Computed values

Calculations on TiNaSi2O6 pyroxene (C2/c) ([100] axis strained uniaxially by -1.5%) with PBE yield a highest spin moment of any atom of 0.838 μ_B, an elastic strain energy of 1.396 meV atom⁻¹ and a stress along the uniaxial loading direction (positive for tension) of -2.472 GPa. Calculations on Ba2CaMn3O6 (Fmmm) with r2SCAN yield a highest spin moment of any atom of 4.270 μ_B. With PBE, we obtain for ZrAl3-type Pd3Mn (AFM stacking of FM (001) layers) a highest spin moment of any atom of 3.920 μ_B and a total energy relative to the ferromagnetically initialized calculation of -64.10 meV per Mn atom. Measurements on Pd3Mn (long-period Cu3Au-type superlattice, I4/mmm) find an ordered moment of 4.1 μB (powder, for Mn, neutron diffraction). With LAK, we obtain for CrCuS2 (R3m) (+3% (0001) biaxial strain) a highest spin moment of any atom of 3.080 μ_B. Experiment gives unstrained CrCuS2 (R3m) an ordered moment of 2.37 μB (for Cr, by neutron diffraction). With r2SCAN, we obtain for Ba2TiRuO6 (P4/mmm) (at 6 GPa) (remark: doubtful) a highest spin moment of any atom of 1.407 μ_B. Calculations on a nanosheet of CrVCl6 with HSE06 yield a highest spin moment of any atom of 2.958 μ_B. Calculations on HfVO4 (P-4m2) with r2SCAN yield a highest spin moment of any atom of 1.078 μ_B. With PBEsol, we obtain for MnZnSb2 (P4/nmm) (remark: not the ground state) a highest spin moment of any atom of 2.970 μ_B.